Computed values

Crystal, Symmetry, Case, Functional, Remark, Result, lab value
Al4Sb3P, P-43m, -2% biaxial strain in the (001) plane, PET-OMat-S+D3(BJ) (machine-learned potential), without LO-TO splitting, highest optical phonon frequency at Γ 385 cm-1, -
Hf3GeO8, P-43m, -, LDA, -, ΔEf -3.44 eV per atom, -
SnCSi6, P-42m, "-1.5% biaxial strain in the (001) plane, other dimensions held", PBE, -, mean distance to the closest neighbouring atom 2.153 Å; shortest center-to-vertex distance in the Si coordination polyhedron 2.005 Å; maximum first-shell bond length around silicon 2.353 Å, -
wurtzite LiF, -, "+2% biaxial strain in the (0001) plane, other dimensions held", PBEsol, -, strain energy per atom 1.981 meV atom⁻¹; average of the two in-plane principal stresses (tension taken as positive) 2.415 GPa, -
α-PbO2-type SnO2, Pbcn, -, LDA, doubtful, V/N 11.7 Å³ per atom, SnO2 (P42/mnm): volume 11.92 Å³/atom (diffraction)
alpha-quartz SiO2, P3_221, -, rigid-ion Morse (force field), -, V/N 12.7 Å³ per atom, volume 12.56 Å³/atom (diffraction)
DyMn4Sb12, Im-3, -, PBE, -, ΔEf -0.09 eV per atom, -
Pb2BiTaO6, Amm2, +1.12% shear strain between [001] and [100], HSE06, -, theoretical minimum direct energy gap 2.834 eV, -
In4Sb3I3, P2/m, -0.75% biaxial strain in the (001) plane, PBEsol, -, theoretical bandgap 0.00 eV, -
MgInGe, F-43m, -, PET-OMAD-S (machine-learned potential), -, wavenumber of the lowest-lying optical phonon at the Brillouin zone centre (negative if imaginary) 118.0 cm-1, -
Si3Ge2, R-3m, -, LDA, -, ΔEf 0.54 eV per atom, -
Si2GeO6, C222, "+2% biaxial strain in the (010) plane, other dimensions held", PBE+D3(BJ), -, strain energy per atom 9.867 meV atom⁻¹; average of the two in-plane principal stresses (tension taken as positive) 5.264 GPa, -
HfSi3O8, P2, "+1.5% biaxial strain in the (001) plane, other dimensions held", PBE, -, me* 0.46 m_0, -
AlSn, P-6m2, "-4.5% uniaxial strain along [0001], other dimensions held", PET-OMAD-S (machine-learned potential), -, wavenumber of the lowest-lying optical phonon at the Brillouin zone centre (negative if imaginary) 119.2 cm-1, -
CdI2-type MgI2, -, +0.8% biaxial strain in the (0001) plane, r²SCAN+D3(BJ), -, unit-cell parameter a 4.187 Å; unit-cell parameter c 6.871 Å; crystal density 4.427 g/cm^3; mean distance to the closest neighbouring atom 2.930 Å; shortest center-to-vertex distance in the Mg coordination polyhedron 2.930 Å; maximum first-shell bond length around magnesium 2.930 Å, "unstrained MgI2 (P-3m1): density 4.43 g/cm³ (298 K); unstrained MgI2 (hexagonal, P-3m1): a = 4.148, c = 6.894 Å"
orthorhombic CrB, -, +2% uniaxial strain along [010], PBEsol, -, electronic density of states near the Fermi level (within about 0.2 eV) 0.674 states/eV per atom; Fermi velocity averaged over the Fermi surface 3.379 10⁵ m/s; strain energy per atom 5.285 meV atom⁻¹; σ_uniaxial (tensile > 0) 10.32 GPa, -
HfZrGe2O8, Pmmm, -, r²SCAN, -, harmonic average of the effective mass of holes over crystal directions 2.086 m_0, -
Pb2AlTaO6, P4/mmm, +1% biaxial strain in the (001) plane, r²SCAN, -, V/N 12.4 Å³ per atom, -
CSi2O6, C2, -, PBE, -, wavenumber of the lowest-lying optical phonon at the Brillouin zone centre (negative if imaginary) 126.3 cm-1, -
Zr3Nb2O10, C2/m, -, PBEsol, doubtful, electronic density of states near the Fermi level (within about 0.4 eV) 0.482 states/eV per atom, -
SrMgCl4, P4/mmm, -, PBE, -, V/N 25.3 Å³ per atom, -
SnGeO4, I-4m2, +2.4% uniaxial strain along [001], rigid-ion Morse (force field), without LO-TO splitting, highest optical phonon frequency at Γ 841 cm-1, -
CsCl-type IrAl, -, -, CHGNet 0.3.0 (machine-learned potential), -, V/N 13.7 Å³ per atom, -
MgIn2O4, I4/mmm, -, MACE-MPA-0 (machine-learned potential), -, V/N 12.1 Å³ per atom, -